Simulation summary

L12 Pt3Ag / PET-MAD-S 1.6 (machine-learned potential) / volume 15.7 Å³/atom; vs expt.: volume 14.83 Å³/atom (diffraction)
SbNbC2, nanosheet, using the SbVC2 cell parameters / HSEsol / computed band gap 1.14 eV
beta-InSe / SevenNet-0+D3(BJ) (machine-learned potential) / lowest optical phonon at the zone centre (negative if imaginary) 10.58 cm⁻¹
MgHfO3 [R3c] / DFT (PBEsol) / bulk modulus 166 GPa
SnSi6C7 [R3m] / DFT (PBE) / hole mass (harmonic mean over directions) 0.607 m_e
WMoS4, nanosheet / DFT-LDA / electron affinity 4.18 eV
GaS, sheet, +2.4% biaxial strain in its plane / RPBE / lowest optical phonon at the zone centre (negative if imaginary) 68.19 cm⁻¹
AgLuS2 [R-3m], using the KLuS2 cell parameters / vdW-DF / hole mass (harmonic mean over directions) 0.506 m_e
ScInAl2O6 [P-3m1] / MACE-MPA-0 (machine-learned potential) / shear modulus (Hill average) 94.66 GPa / Young's modulus (Hill average) 242.9 GPa / elastic constant C11 289.8 GPa / elastic constant C12 137.9 GPa / elastic constant C13 131.6 GPa / elastic constant C33 299.5 GPa
TiMoS3Te [P3m1] / PBE+D3(BJ) / volume 19.2 Å³/atom
InAlO3 [P63/mmc] / r2SCAN+rVV10 / mean electron mass 0.29 m_e
WO2 [P63/mmc] / r2SCAN meta-GGA / computed band gap 1.21 eV
Ge2STe [Cm], -3% (100) biaxial strain / DFT (PBEsol) / longest distance from Ge to its first shell of neighbours 3.103 Å / strain normal to the (100) plane 3.486 %
Ag6Al5GaO12 [P-31m] / MACE-MPA-0 (machine-learned potential) / volume 11.7 Å³/atom
PbLa2SnO6 [R3] / rSCAN / computed smallest direct gap 3.206 eV
VPtS4 [P2/m] / PBE+D3(BJ) / density of states at the Fermi level 0.413 states/eV per atom / spin polarisation near the Fermi level 79.70 % / largest spin moment on one atom 1.118 μB
B2 CsBr, (110)-plane biaxial strain: +2.4%, cell clamped out of plane / GW (G₀W₀@PBE) / computed band gap 6.73 eV; vs expt.: unstrained CsBr (Pm-3m): band gap 7.3 eV
Cr4S3OBr4, sheet, +2% biaxial strain in its plane / PBE+U / largest spin moment on one atom 3.234 μB
InGaAlSb3 [Imm2], -1% (100) biaxial strain / PET-OMat-S (machine-learned potential) / lowest optical phonon at the zone centre (negative if imaginary) 43.11 cm⁻¹
TiSn2HfO8 [P-1] / MACE-MPA-0 (machine-learned potential) (remark: without LO-TO splitting) / top optical phonon 746 cm-1
ZrFe6Si6 [Cmmm], +0.75% [1-100] uniaxial strain / DFT (PBE) (remark: doubtful) / longest distance from Fe to its first shell of neighbours 2.571 Å / mean transverse strain -0.187 %
LiNa2SbI6 [P4/m] / PBE+D3(BJ) / energy of formation -1.06 eV/atom
ZrReS2Te2 [P-6m2] / DFT-LDA / net moment 0.04 μB/atom
NaAlSi2O6 [C2/c], on the lattice of NaScSi2O6 / DFT (PBEsol) / mean distance to the nearest neighbour 1.768 Å / mean distance from the Al site to its 6 nearest neighbours 2.017 Å